First-principles data

V₂CP MAX phase
functional: DFT (r2SCAN)
cell length a: 3.067 Å
c: 10.82 Å
crystal density: 5.459 g cm⁻³
⟨d_NN⟩: 2.153 Å
expt.: a = 3.07, c = 10.91 Å (MAX phase), density 5.38 g/cm³ (theoretical density from lattice parameters)

Fr₂Mn₂BrCl₅ (space group Amm2)
functional: hybrid DFT (HSE06)
remark: not the ground state
cell length a: 6.383 Å
cell parameter along the b axis: 7.610 Å
c: 13.16 Å
crystal density: 4.225 g cm⁻³
⟨d_NN⟩: 2.807 Å
mean separation ⟨d⟩ between manganese and its 6 closest neighbors: 2.574 Å

WMoSn (space group I4/mmm), at 4.5 GPa
functional: DFT (r2SCAN)
cell length a: 3.172 Å
c: 21.75 Å
crystal density: 12.10 g cm⁻³
⟨d_NN⟩: 2.709 Å
minimum first-shell distance around Sn: 2.803 Å
largest Sn–ligand distance in the first coordination shell: 3.218 Å

Sr₂Bi₂O₂S₃ (space group C2/m)
functional: hybrid DFT (HSE06)
cell length a: 13.14 Å
cell parameter along the b axis: 3.975 Å
c: 9.558 Å
crystal density: 5.820 g cm⁻³
⟨d_NN⟩: 2.393 Å
lattice angle β of the conventional cell: 124.5 degrees

molybdenum mononitride (space group P6₃/mmc), at p = 3 GPa
functional: DFT (r2SCAN)
cell length a: 2.838 Å
c: 11.37 Å
crystal density: 9.214 g cm⁻³
⟨d_NN⟩: 2.151 Å
minimum first-shell distance around N: 2.133 Å
largest N–ligand distance in the first coordination shell: 2.205 Å
expt.: MoN (hexagonal) at ambient pressure: density 9.18 g/cm³ (theoretical density)

NbMo₂ (space group Cmcm), at p = 4 GPa
functional: DFT (r2SCAN)
cell length a: 3.177 Å
cell parameter along the b axis: 13.54 Å
c: 4.489 Å
crystal density: 9.798 g cm⁻³
⟨d_NN⟩: 2.711 Å
minimum first-shell distance around Nb: 2.750 Å

HfZrPtSe6 (space group P3m1), -0.5% biaxial strain in the (0001) plane
functional: r²SCAN+rVV10
cell length a: 3.726 Å
c: 17.93 Å
crystal density: 7.228 g cm⁻³
⟨d_NN⟩: 2.619 Å
minimum first-shell distance around Hf: 2.663 Å
largest Hf–ligand distance in the first coordination shell: 2.664 Å

iron digermanide (space group I4/mcm)
functional: DFT (r2SCAN)
cell length a: 5.928 Å
c: 4.909 Å
crystal density: 7.745 g cm⁻³
⟨d_NN⟩: 2.523 Å
minimum first-shell distance around Fe: 2.454 Å
largest Fe–ligand distance in the first coordination shell: 2.557 Å
expt.: a = 5.911, c = 5.001 Å (C16 type), density 7.7 g/cm³ (tetragonal)

AuSn2Sb (space group R-3m), +2% biaxial strain in the (0001) plane
functional: DFT (r2SCAN)
cell length a: 4.281 Å
c: 19.72 Å
crystal density: 8.853 g cm⁻³
⟨d_NN⟩: 2.920 Å
minimum first-shell distance around Au: 2.868 Å
largest Au–ligand distance in the first coordination shell: 2.868 Å

CuPt₄ (space group I4/m)
functional: DFT (r2SCAN)
cell length a: 6.137 Å
c: 3.885 Å
crystal density: 19.16 g cm⁻³
⟨d_NN⟩: 2.702 Å
mean separation ⟨d⟩ between copper and its 12 closest neighbors: 2.739 Å

Mg₄SSe₂Te (space group P-4m2), -0.8% [110] uniaxial strain
functional: DFT (r2SCAN)
cell length a: 4.257 Å
c: 11.91 Å
crystal density: 3.193 g cm⁻³
⟨d_NN⟩: 2.568 Å
minimum first-shell distance around Se: 2.578 Å
largest Se–ligand distance in the first coordination shell: 2.586 Å

Gd3ScO (space group Pm-3m)
functional: DFT (PBEsol)
remark: not the ground state
cell length a: 4.827 Å
crystal density: 7.866 g cm⁻³
⟨d_NN⟩: 2.613 Å
minimum first-shell distance around O: 2.413 Å
largest O–ligand distance in the first coordination shell: 2.413 Å

boron monoselenide (space group R-3m)
functional: r²SCAN+D3(BJ)
cell length a: 3.251 Å
c: 21.16 Å
crystal density: 4.617 g cm⁻³
⟨d_NN⟩: 1.885 Å
minimum first-shell distance around Se: 2.090 Å
largest Se–ligand distance in the first coordination shell: 2.090 Å

YLu₃Zr₂P₆ (space group Amm2), +1.5% isotropic strain within the (010) plane
functional: DFT (r2SCAN)
cell length a: 5.537 Å
cell parameter along the b axis: 5.437 Å
c: 16.59 Å
crystal density: 6.530 g cm⁻³
⟨d_NN⟩: 2.712 Å
minimum first-shell distance around Lu: 2.719 Å

In2Hf2O7 (space group C2/m)
functional: hybrid DFT (HSE06)
cell length a: 6.752 Å
cell parameter along the b axis: 9.107 Å
c: 5.492 Å
crystal density: 6.984 g cm⁻³
⟨d_NN⟩: 1.988 Å
lattice angle β of the conventional cell: 100.3 degrees

rhombohedral BiAlO₃, +1.6% isotropic strain within the (11-20) plane
functional: DFT (r2SCAN)
cell length a: 5.428 Å
c: 13.57 Å
crystal density: 8.265 g cm⁻³
⟨d_NN⟩: 1.951 Å
minimum first-shell distance around Al: 1.870 Å
largest Al–ligand distance in the first coordination shell: 2.028 Å
expt.: unstrained BiAlO3 (R3c): a = 5.375, c = 13.391 Å (powder); unstrained BiAlO3 (perovskite, R3c): density 8.201 g/cm³ (from unit-cell volume)

CuPt-type In₀.₅Al₀.₅P, at p = 4 GPa
functional: DFT (r2SCAN)
cell length a: 3.955 Å
c: 19.43 Å
crystal density: 3.855 g cm⁻³
⟨d_NN⟩: 2.375 Å
minimum first-shell distance around P: 2.321 Å
largest P–ligand distance in the first coordination shell: 2.517 Å

Co2Fe (space group C2/c), -1.2% uniaxial strain along [010]
functional: DFT (PBEsol)
cell length a: 7.378 Å
cell parameter along the b axis: 4.256 Å
c: 4.770 Å
crystal density: 9.022 g cm⁻³
⟨d_NN⟩: 2.440 Å
minimum first-shell distance around Co: 2.440 Å

TlCl₂Br (space group Cm), at p = 1.5 GPa
functional: HSE06+D3
cell length a: 6.600 Å
cell parameter along the b axis: 11.38 Å
c: 6.323 Å
crystal density: 5.281 g cm⁻³
⟨d_NN⟩: 2.613 Å
minimum first-shell distance around Tl: 2.576 Å

As₂OS₂ (space group Cmc2₁)
functional: r²SCAN+D3(BJ)
cell length a: 3.418 Å
cell parameter along the b axis: 15.20 Å
c: 7.776 Å
crystal density: 3.780 g cm⁻³
⟨d_NN⟩: 2.087 Å

CaRuPtSi₂ (space group I-4m2)
functional: DFT (r2SCAN)
cell length a: 4.096 Å
c: 10.04 Å
crystal density: 7.733 g cm⁻³
⟨d_NN⟩: 2.553 Å

ordered ZnS₀.₂₅Se₀.₇₅ (space group P3m1)
functional: DFT (r2SCAN)
cell length a: 3.951 Å
c: 12.98 Å
crystal density: 5.018 g cm⁻³
⟨d_NN⟩: 2.406 Å
minimum first-shell distance around S: 2.337 Å
largest S–ligand distance in the first coordination shell: 2.388 Å

CaNi₂Ga (space group R-3m)
functional: DFT (r2SCAN)
cell length a: 4.101 Å
c: 14.70 Å
crystal density: 5.287 g cm⁻³
⟨d_NN⟩: 2.480 Å

WMoS₃Se (space group P3m1), at p = 2 GPa
functional: r²SCAN+D3(BJ)
cell length a: 3.184 Å
c: 12.20 Å
crystal density: 7.052 g cm⁻³
⟨d_NN⟩: 2.419 Å
minimum first-shell distance around W: 2.398 Å
largest W–ligand distance in the first coordination shell: 2.513 Å